Computed values

Formula; Space group; Case; Method; Remark; Result; lab value
perovskite MgGeO3; Pnma; -; rigid-ion Morse (force field); -; volume 9.4 Å³/atom; MgGeO3 (C2/c): volume = 10.88 Å³/atom (293 K, diffraction)
Ga3As2Sb; P3m1; on the lattice of Al3As2Sb; HSE; -; calculated smallest direct gap 0.253 eV; -
MgO; Fm-3m; +1.6% uniaxial strain along [110]; QSGW; -; calculated band gap 8.79 eV; unstrained MgO (rock salt, Fm-3m): band gap = 7.7 eV
Nb3Mo2Ru; P4/mmm; -; r²SCAN; -; phonon-limited resistivity at 300 K 15.2 μΩ cm; -
chalcopyrite CuBS2; -; +3% biaxial strain in the (110) plane; WC; -; calculated smallest direct gap 1.938 eV; unstrained CuBS2 (I-42d): band gap = 3.61 eV (powder, UV-Vis diffuse reflectance)
PdSr2H4; I4/mmm; -; TASK; -; mean electron effective mass 0.45 m_e; -
NbRb2SeBr5; I4mm; -; GGA-PBEsol; -; bulk modulus 14 GPa; -
InIr3; Pm-3m; -; SG4; -; volume 15.2 Å³/atom; -
antiperovskite Co4N; -; -; r²SCAN; -; net magnetic moment 1.36 μB/atom; -
ZrRb2Cl2I4; C2/m; -; r2SCAN+D3(BJ)-ATM+SOC; doubtful: it includes the strain energy of another functional's geometry; formation energy -1.85 eV/atom; -
SrB2PtO6; R-3; +1% biaxial strain in the (11-20) plane; r²SCAN; without LO-TO splitting; highest zone-center phonon frequency 1274 cm-1; -
MgMnC2O6; R-3; -; DFT-LDA; -; largest spin moment on one atom 4.818 μB; -
Co2Rh3; I4/mmm; -; r²SCAN; -; "density of states within about 0.4 eV of the Fermi level 1.062 states/eV per atom; spin polarisation near the Fermi level -30.16 %; largest spin moment on one atom 2.244 μB"; -
Zn2SiO4-III; Pnma; -1% biaxial strain in the (010) plane; r2SCAN+D3(BJ)-ATM; -; "mean electronic relative permittivity 3.011; long-wavelength refractive index (mean over directions) 1.735"; unstrained Zn2SiO4 (willemite, R-3): refractive index = 1.7 (single crystal, at 589 nm, single value for birefringent crystal)
Au2InAsS4; P1; -; HSE; -; calculated smallest direct gap 2.093 eV; -
L12 SnPt3; -; +1% biaxial strain in the (111) plane, other dimensions held; HSE; -; lowest optical phonon at the zone centre (negative if imaginary) 86.62 cm⁻¹; -
VLi5O5; C2/m; -; r²SCAN; doubtful; mean electron effective mass 1.30 m_e; -
AuLaSe2; Pnnm; -; TPSSh; -; calculated band gap 2.21 eV; -
CaRhO6Br; P312; -; LAK; -; mean electron effective mass 1.48 m_e; -
LaLiNI; R3m; on the lattice of LiLaNBr; HSE; -; calculated band gap 3.01 eV; -
MoTiCN; P4mm; -; GGA-PBEsol; -; "elastic constant C33 613.4 GPa; elastic constant C44 132.5 GPa; Poisson's ratio (Hill average) 0.278; longitudinal speed of sound in a polycrystal 8.652 km/s; transverse speed of sound in a polycrystal 4.794 km/s; elastic Debye temperature 743.3 K"; -
Sr4BaN2Se2; C2/m; -; r²SCAN; -; formation energy -1.35 eV/atom; -
MgK2GeTe4; I-42m; on the lattice of K2MgSnTe4; r²SCAN; without LO-TO splitting; highest zone-center phonon frequency 256 cm-1; -
MgBa2O3; Immm; -; PBEsol+D3(BJ); -; formation energy -2.65 eV/atom; -
Ca2SrF6; P-31m; +1.6% biaxial strain in the (0001) plane; HSE; -; calculated band gap 8.66 eV; -
NaLi2MoF6; R-3; -3% uniaxial strain along [0001]; TASK; -; net magnetic moment 0.30 μB/atom; -
Mo3S4Se2; P3m1; -; rev-vdW-DF2; -; density of states within about 0.2 eV of the Fermi level 0.420 states/eV per atom; -
NaLuO2; P63/mmc; at 4 GPa; HSE06+BSE; -; refractive index at 589 nm with excitons 1.997; -
InNi3; P6_3/mmc; -0.8% uniaxial strain along [1-100]; r²SCAN; -; volume 12.6 Å³/atom; -
Zn4CdS2Te3; R3m; -0.8% biaxial strain in the (10-10) plane; MACE-MPA-0+D3(BJ) (machine-learned potential); -; lowest optical phonon at the zone centre (negative if imaginary) 23.98 cm⁻¹; -
LaCa2S3; P-3m1; -; GGA-PBEsol; -; "density of states within about 0.2 eV of the Fermi level 0.266 states/eV per atom; shear modulus (Hill average) 42.14 GPa; Young's modulus (Hill average) 105.0 GPa; elastic constant C11 120.7 GPa; elastic constant C12 35.72 GPa; elastic constant C13 49.18 GPa"; -
AuK3O; Pm-3m; -; GGA-PBEsol; -; bulk modulus 21 GPa; -